Simulation summary

At the r2SCAN+rVV10 level, NaTl$_{2}$ScF$_{6}$ (Fm$\bar{3}$m) (remark: without LO-TO splitting) shows a highest zone-center phonon frequency of 519 cm⁻¹.
Experiment gives Fe2O3 (R-3c) a formation enthalpy of -822.2 kJ/mol (trigonal, 293 K). According to r2SCAN, α-ferric oxide has a formation energy of -1.69 eV per atom.
In experiments on LaRuSi (P4/nmm), the volume is 20.92 Å³/atom (diffraction). At the r2SCAN level, LaRuSi (P4/nmm) shows a volume of 21.6 Å³ per atom.
At the r2SCAN level, rhodium dihydride (RhH$_{2}$) (Fm$\bar{3}$m) shows a density of 8.60 g/cm³, an energy above competing phases of 22 meV/atom, a cohesive energy of 3.37 eV/atom and a states at Fermi level of 0.24 per eV per atom.